Crystal & Space group & Functional & Bulk modulus K [GPa] & experimental value \\
\hline
Sc6Sn2B & Fm-3m & r2SCAN & 74 & - \\
TaGe & P4/nmm & r2SCAN & 171 & - \\
MgHfN$_{2}$ & R$\bar{3}$m & r2SCAN & 197 & - \\
Ta2Ge3Si & P3112 & r2SCAN & 171 & - \\
NiAlO$_{2}$ & R$\bar{3}$m & LDA & 213 & - \\
Pt$_{6}$SnTe & I4mm & r2SCAN & 175 & - \\
Zr$_{4}$Cu$_{4}$In$_{3}$Sn & P$\bar{4}$3m & r2SCAN & 112 & - \\
Nb3Mo3Hg & P4/nmm & r2SCAN & 162 & - \\
BiInF$_{6}$ & Pmc2$_{1}$ & r2SCAN+rVV10 & 96 & - \\
CdZnSi2As4 & I-4 & r2SCAN & 72 & - \\
vanadium nitride (VN) & P6$_{3}$/mmc & r2SCAN & 348 & VN (Fm-3m): bulk modulus 268 GPa (single crystal, film, Voigt-Reuss-Hill average of measured single-crystal elastic constants) \\
double perovskite strontium aluminum niobate & - & r2SCAN & 185 & - \\